{"compound": "Al2SeS", "space_group": "P-6m2", "system": "biaxial ε_∥ = +2.4%, (0001) plane", "method": "HSE06@PBE", "computed band gap [eV]": 1.8}
{"compound": "HfTiSi4", "space_group": "Amm2", "system": "+2.4% uniaxial strain along [100]", "method": "PET-OMat-S (machine-learned potential)", "volume [Å³ per atom]": 16}
{"compound": "Mn2AuSi", "space_group": "P4/mmm", "method": "PET-OMat-S (machine-learned potential)", "formation energy [eV per atom]": -0.1}
{"compound": "Ga3AlN3Sb", "space_group": "P3m1", "system": "+3% biaxial strain in the (0001) plane, other dimensions held", "method": "rev-vdW-DF2", "mean distance to the nearest neighbour [Å]": 2.061, "shortest distance from Al to its first shell of neighbours [Å]": 1.902, "longest distance from Al to its first shell of neighbours [Å]": 1.960}
{"compound": "SnGeSi2O8", "space_group": "Cmm2", "system": "[100] axis strained uniaxially by +2.4%", "method": "rigid-ion Morse (force field)", "volume [Å³ per atom]": 10}
{"compound": "TaWMo2Te8", "space_group": "P3m1", "method": "r2SCAN", "density of states within about 0.4 eV of the Fermi level [states/eV per atom]": 0.233}
{"compound": "zinc-blende CdTe", "space_group": "F-43m", "system": "-1.5% uniaxial strain along [111]", "method": "PBE", "computed smallest direct gap [eV]": 0.550, "lab value": "unstrained CdTe (cubic, F-43m): band gap 1.45 eV"}
{"compound": "In2GaSb3", "space_group": "Imm2", "method": "vdW-DF-cx", "lowest optical phonon at the zone centre (negative if imaginary) [cm⁻¹]": 36.50}
{"compound": "LiPt", "space_group": "P-6m2", "method": "PBEsol", "volume [Å³ per atom]": 13, "lab value": "volume 13.62 Å³/atom (diffraction)"}
{"compound": "NaAgCl2", "space_group": "R-3m", "method": "r2SCAN", "volume [Å³ per atom]": 22}
{"compound": "GaAl3P3As", "space_group": "Cm", "system": "biaxial ε_∥ = +2%, (001) plane", "method": "PBEsol", "longest distance from Al to its first shell of neighbours [Å]": 2.479, "strain normal to the (001) plane [%]": -1.619}
{"compound": "Mg10TlAl", "space_group": "C2", "method": "revTPSS", "computed band gap [eV]": 0.0}
{"compound": "L12 Ni3Fe", "system": "biaxial ε_∥ = -1%, (001) plane", "method": "PBE", "computed band gap [eV]": 0.0}
{"compound": "LiNiF3", "space_group": "R-3", "method": "PBE+U", "lattice constant a [Å]": 5.128, "lattice constant c [Å]": 14.04}
{"compound": "NaPt4Sb2", "space_group": "R-3m", "method": "PBE", "remark": "doubtful", "density of states within about 0.2 eV of the Fermi level [states/eV per atom]": 0.618}
{"compound": "potassium bismuthate (KBiO3)", "space_group": "R-3c", "method": "PBE+D3(BJ)", "volume [Å³ per atom]": 15}
{"compound": "O3-NaScO2", "space_group": "R-3m", "method": "MACE-MPA-0 (machine-learned potential)", "volume [Å³ per atom]": 12, "lab value": "volume 11.77 Å³/atom (diffraction)"}
{"compound": "spherocobaltite (cobalt carbonate)", "system": "uniaxial ε_[0001] = +3%, ε_⊥ = 0", "method": "HSE06", "net magnetic moment [μB per atom]": 0.0}
{"compound": "Mn2Co3Au3", "space_group": "P-4m2", "method": "MACE-MPA-0 (machine-learned potential)", "volume [Å³ per atom]": 15}
{"compound": "SnCuO2", "space_group": "P4mm", "method": "LDA", "remark": "doubtful: it relaxed to a cell whose proportions differ from the given one's by over 8%", "bulk modulus [GPa]": 58}
{"compound": "Al5NP2As2", "space_group": "R3m", "method": "PBE", "formation energy [eV per atom]": -0.5}
{"compound": "FeCrSiGe", "space_group": "P21", "system": "biaxial ε_∥ = +1%, (100) plane", "method": "MACE-MPA-0 (machine-learned potential)", "volume [Å³ per atom]": 13}
{"compound": "Ga2Al2P3As", "space_group": "Cm", "method": "PBE", "hole mass (harmonic mean over directions) [m_e]": 0.293}
{"compound": "lithium orthotitanate (Li4TiO4)", "space_group": "Cmcm", "system": "[001] axis strained uniaxially by +1%", "method": "rigid-ion Morse (force field)", "volume [Å³ per atom]": 10}